Simulation summary

PBEsol run on Cd4MgSe2Te3 (Imm2, No. 44) finished: density = 5.339 g/cm^3, mean nearest-neighbor separation = 2.722 Å, length of lattice vector a = 4.487 Å, b lattice parameter = 4.488 Å, lattice parameter c = 31.34 Å, mean bond length between the Mg site and its 4 nearest neighbours = 2.773 Å
PBEsol run on Ta3NbC4 (Cmmm), +2% biaxial strain in the (001) plane finished: length of lattice vector a = 6.410 Å, b lattice parameter = 9.053 Å, lattice parameter c = 3.106 Å, density = 12.60 g/cm^3, mean nearest-neighbor separation = 2.229 Å, shortest Nb nearest-neighbour distance = 2.241 Å
PBE run on LaLuNi2O6 (Imm2), spins ferromagnetic finished: density of states N(E) averaged over approximately E_F ± 0.2 eV = 0.163 states/eV per atom, spin polarisation of the electronic states near the Fermi level = 30.22 %, largest local magnetic moment (spin contribution) = 0.822 μB
PBE run on chalcopyrite AgAlSe2 finished: density = 4.810 g/cm^3, mean nearest-neighbor separation = 2.488 Å, length of lattice vector a = 6.029 Å, lattice parameter c = 11.12 Å, mean bond length between the Al site and its 4 nearest neighbours = 2.425 Å; vs experimental value: density = 5.07 g/cm³ (chalcopyrite, X-ray), a = 5.968 Å